Simulation summary

Compound & Symmetry & System & Theory & Remark & Result & expt. \\
\hline
InAg$_2$Au$_2$ & No. 156 & - & PBEsol & - & N(E) within ~0.2 eV of E$_F$ 0.292 states/eV per atom & - \\
YKSi$_2$O$_6$ & No. 121 & - & PBEsol & - & ρ$_{calc}$ 4.949 g/cm^3; nearest-neighbor distance averaged over all atoms 1.934 angstrom; cell parameter a 5.073 angstrom; unit cell dimension c 7.306 angstrom; mean Si-site bond distance (CN = 6) 1.814 angstrom & - \\
Rb2CdHfSe4 & P-6m2 & - & rev-vdW-DF2 & - & computed bandgap 0.00 eV & - \\
Al$_3$Co & No. 123 & - & PBE & doubtful & ⟨v$_F$⟩ 5.760 10⁵ m/s & - \\
WTaS4 & Pm & on the lattice of WReS4 & r²SCAN+rVV10 & - & N(E) within ~0.4 eV of E$_F$ 0.406 states/eV per atom & - \\
PbCdO$_2$ & - & nanosheet, isotropic in-plane strain of -2% & MS2 & - & harmonic average of the effective mass of holes over crystal directions 0.612 m₀ & - \\
FeRhPdAl & Pmmm & - & PBEsol & not the ground state & N(E) within ~0.2 eV of E$_F$ 0.850 states/eV per atom; ⟨v$_F$⟩ 2.878 10⁵ m/s; DOS spin polarization near E$_F$ -58.04 %; largest local magnetic moment (spin contribution) 2.927 μB & - \\
W2GeSi3 & Cm & - & MACE-MPA-0 (machine-learned potential) & - & polycrystalline shear modulus in the Voigt-Reuss-Hill approximation 179.3 GPa; Young's modulus E in the Hill approximation 441.2 GPa & - \\
CsGeI$_3$ & No. 62 & - & MACE-MPA-0 (machine-learned potential) & - & cell volume per atom 44.1 Å^3/atom & CsGeI3 (R3m): volume = 42.79 Å³/atom (293 K, diffraction) \\
HfN & P63/mmc & - & MACE-MPA-0 (machine-learned potential) & - & ΔH$_f$ -1.78 eV/atom & HfN (B1, Fm-3m): formation enthalpy = -88.2 kcal/mol (298 K) \\
Zr$_4$Hf$_3$Ge & No. 25 & same cell size and shape as Hf$_3$Zr$_4$Sn & PBE & - & nearest-neighbor distance averaged over all atoms 3.095 angstrom; mean Ge-site bond distance (CN = 12) 3.144 angstrom & - \\
FeSbTe$_4$ & No. 10 & under +5.4% shear between [010] and [001] & LDA & - & N(E) within ~0.2 eV of E$_F$ 0.632 states/eV per atom & - \\
Nb & - & - & LDA & - & bulk elastic modulus 191 GPa & bulk modulus = 171 GPa (isothermal, K' fixed at ultrasonic value, high-pressure X-ray diffraction) \\
ZnGaInO$_4$ & No. 160 & - & PBEsol & - & minimum optical phonon frequency ω$_{min}$ at the Γ point (imaginary modes negative) 87.02 1/cm & - \\
Ge$_3$Si & No. 115 & - & PET-OMAD-S (machine-learned potential) & - & elastic stiffness coefficient c$_{44}$ 53.65 GPa; polycrystalline Poisson's ratio ν (Hill average) 0.245; Vickers hardness H$_V$ from an empirical formula 6.490 GPa; longitudinal sound speed in the polycrystalline material 5.234 km/s; S-wave velocity of the polycrystalline material 3.041 km/s; Θ$_D$ (elastic) 358.7 K & - \\
Pb$_2$SSe & - & nanosheet & PBE0@PBE & doubtful & CBM depth below vacuum 2.60 eV & - \\
HgZnCd$_4$Mg$_2$Te$_8$ & No. 44 & - & PBE & - & cell parameter a 9.249 angstrom; lattice parameter b 9.255 angstrom; unit cell dimension c 13.07 angstrom; ρ$_{calc}$ 5.299 g/cm^3; nearest-neighbor distance averaged over all atoms 2.792 angstrom; smallest first-neighbour distance of tellurium 2.719 angstrom & - \\
MoTiS$_2$Te$_2$ & No. 187 & biaxially strained by +0.5% in the (0001) plane & LDA & - & cell volume per atom 20.8 Å^3/atom & - \\
AlSc$_2$InSe$_6$ & No. 146 & - & PBE & doubtful: it includes the strain energy of another functional's geometry & ΔH$_f$ -1.11 eV/atom & - \\
Pt$_2$NbSi$_3$ & No. 26 & - & PET-OMat-S (machine-learned potential) & - & cell volume per atom 15.6 Å^3/atom & - \\
MnCoP & P-62m & - & MACE-MPA-0 (machine-learned potential) & - & cell volume per atom 11.2 Å^3/atom & MnCoP (Pnma): volume = 11.64 Å³/atom (diffraction) \\
AlN & No. 216 & - & PET-OMat-S+D3(BJ) (machine-learned potential) & - & energy difference ΔE with respect to the wurtzite phase 21.10 meV/atom & - \\
MgZnO2 & P3m1 & at 5 GPa & PBE & - & volume change -3.716 % & - \\
rutile NiF$_2$ & No. 136 & - & PBEsol+U & - & cell volume per atom 11.1 Å^3/atom & volume = 11.12 Å³/atom (diffraction) \\
Cr$_2$ZnO$_4$ & No. 141 & - & PET-OMat-S (machine-learned potential) & doubtful & polycrystalline shear modulus in the Voigt-Reuss-Hill approximation 85.22 GPa; Young's modulus E in the Hill approximation 219.5 GPa; polycrystalline Poisson's ratio ν (Hill average) 0.288; longitudinal sound speed in the polycrystalline material 7.504 km/s; S-wave velocity of the polycrystalline material 4.096 km/s; Θ$_D$ (elastic) 613.4 K & - \\
NbMn$_3$Li$_2$O$_8$ & No. 9 & - & PBE+U & - & cell parameter a 6.024 angstrom; lattice parameter b 10.28 angstrom; unit cell dimension c 9.925 angstrom; conventional-cell β 93.80 ° & - \\
ZrTi3O8 & P-4m2 & -3.6% biaxial strain in the (110) plane & r2SCAN & - & E$_{strain}$ 22.90 meV/atom; ⟨σ$_∥$⟩ (tension positive) -8.233 GPa & - \\
Re & No. 194 & uniaxial strain ε = +1% along [0001] & PBEsol & - & minimum optical phonon frequency ω$_{min}$ at the Γ point (imaginary modes negative) 86.56 1/cm & - \\
CoFeB & No. 8 & uniaxial strain ε = +0.8% along [010] & PBEsol & - & magnetic moment per atom 0.94 Bohr magnetons per atom & - \\
MoSSe & - & nanosheet, uniaxial ε = +3.6% along the shortest lattice translation & PBE & - & minimum optical phonon frequency ω$_{min}$ at the Γ point (imaginary modes negative) 195.7 1/cm & - \\
BaSnS2 & R-3m & - & PBE & without LO-TO splitting & maximum zone-center phonon frequency (no LO-TO splitting) 226 1/cm & - \\
SrCu2N2 & P2/m & +1.5% biaxial strain in the (010) plane & PBEsol & - & cell volume per atom 14.0 Å^3/atom & - \\